DFT results

When an isolated sheet of Se8VWZr2 is calculated with DFT-PBEsol (remark: not the ground state; doubtful), the net spin moment is 0.15 Bohr magnetons per atom.
When ZrTi2Mo3N6 (P3m1) is calculated with DFT-r2SCAN, the formation energy from the elements is -1.04 eV atom⁻¹.
Measurements on InS (Pnnm) find a volume of 23.29 Å³/atom (diffraction). We ran DFT-r2SCAN on InS (P63mc) and found that its average volume per atom is 27.6 Å^3/atom.
When La2MoSbSe2 (P-4m2) is calculated with MACE-MPA-0 (machine-learned potential), the lowest optical phonon frequency at Γ (imaginary shown as negative) is 26.07 cm^-1.